DFT results

Compound	Space group	System	Functional	Average volume per atom [Å3/atom]	experimental value
monoclinic arsenic triselenide	C2/m, no. 12	at a pressure of 3 GPa	PET-OMAD-S+D3(BJ) (machine-learned potential)	20.2	As2Se3 (C2/m) at ambient pressure: volume = 23.13 Å³/atom (diffraction)